DFT results

SevenNet-l3i5+D3(BJ) (machine-learned potential) predicts that rhombohedral ZnIn₂GeO₆ in No. 146 has a Hill-averaged shear modulus GH of 55.51 GPa, a VRH Young's modulus of 147.1 GPa, an elastic modulus C11 of 270.0 GPa, an elastic modulus C12 of 137.0 GPa, an elastic modulus C13 of 75.53 GPa and an elastic modulus C33 of 186.2 GPa.
As measured, unstrained C6H6 (P21/c) has a volume of 9.30 Å³/atom (298 K, diffraction). r2SCAN+D3(BJ) gives monoclinic benzene (C₆H₆) (biaxially strained by -1.5% in the (001) plane) a cell volume per atom of 9 Å³/atom.
SCAN+rVV10 gives trigonal BAl₃AsSb₃ in No. 156 a cell volume per atom of 25 Å³/atom.
PET-MAD-S 1.6 (machine-learned potential) predicts that Zn7S5SeTe in R3m has a B0 of 68 GPa.
LDA gives tetragonal CaLaSe₂ in No. 123 a Debye temperature from elastic constants of 304.5 K.
mBEEF gives trigonal Ti₂W₂Cu₃ in No. 156 a calculated energy gap of 0.0 eV.
HSE06 gives wurtzite-derived ZnTiN₂ a calculated energy gap of 3.5 eV.
rev-vdW-DF2 gives monoclinic TaW₂ReS₈ in No. 8 an E_f of -0.9 eV/atom.
HSE06 predicts that tetragonal CsAuC₂ in No. 131 has a calculated minimum direct band gap of 2.978 eV and a hole effective mass (harmonic mean over directions) of 0.816 m_0.
PBEsol predicts that tetragonal HfNi₂Si₂ in No. 139 ([100] axis strained uniaxially by -0.75%) has a cell volume per atom of 13 Å³/atom.
LDA predicts that orthorhombic CaPb₂Te₃ in No. 71 has a calculated minimum direct band gap of 1.323 eV.
HSE06+D3(BJ) gives tetragonal Bi₄Zr₃O₁₂ in No. 139 a calculated minimum direct band gap of 2.707 eV.
WC predicts that Cs5AgAs2 in R-3m has a lowest zone-center optical phonon frequency (negative if imaginary) of 29.50 cm^-1.
HISS gives Nb3VAu2 in P1 a density of electronic states g(E) within roughly 0.4 eV on either side of the Fermi level of 0.496 states/eV per atom.
r2SCAN gives orthorhombic Sr₄Ni₅Pd₃Sn₂Ge₆ in No. 42 (using the Sr₄Pd₃Au₅Sn₂Ge₆ cell parameters) a nearest-neighbor distance averaged over all atoms of 2.678 angstrom and an average first-shell bond length around the Ni site of 2.597 angstrom.
rVV10 gives triclinic C₄H₈N₁₀O₈ in No. 2 (3 GPa) (remark: doubtful) an average electron effective mass of 4.23 m_0.
PBEsol predicts that hexagonal TaCr₂AlC₂ in No. 194 has a transverse acoustic velocity vT in polycrystalline form of 3.833 km/s and a Debye temperature from elastic constants of 564.3 K.
MACE-MPA-0 (machine-learned potential) gives orthorhombic SrPbHf₂O₆ in No. 44 a cell volume per atom of 14 Å³/atom.
HSE06 gives tetragonal K₂MgCl₂I₂ in No. 139 (0.5 GPa) a cell volume per atom of 32 Å³/atom.
vdW-DF2 gives trigonal Ga₂SbNAs₂ in No. 156 an E_f of 0.2 eV/atom.
rMS-RPBEl predicts that triclinic C₄H₂₀B₄Cl₂N₂O₆ in No. 2 has a calculated minimum direct band gap of 4.262 eV.
PBEsol predicts that orthorhombic Mo₂IrAg₂Pt₃ in No. 25 has a Debye temperature from elastic constants of 304.1 K.
r2SCAN predicts that D022-MgAl₃ has a calculated energy gap of 0.0 eV.
r2SCAN+D3(BJ) predicts that trigonal Hf₂ZrNbS₈ in No. 156 ([11̄00] axis strained uniaxially by -1.6%) has a density of electronic states g(E) within roughly 0.4 eV on either side of the Fermi level of 0.211 states/eV per atom, an E_strain of 2.635 meV per atom and a uniaxial normal stress (compression negative) of -2.358 GPa.